garnet-type Ca3Zn3Te2O12: calculated and measured properties

Volume: calculated: r2SCAN+rVV10 12.29 Å³/atom; HSE 12.5 Å³/atom; r2SCANh 12.35 Å³/atom; r²SCAN 12.43 Å³/atom | experiment: 12.60 Å³/atom (diffraction)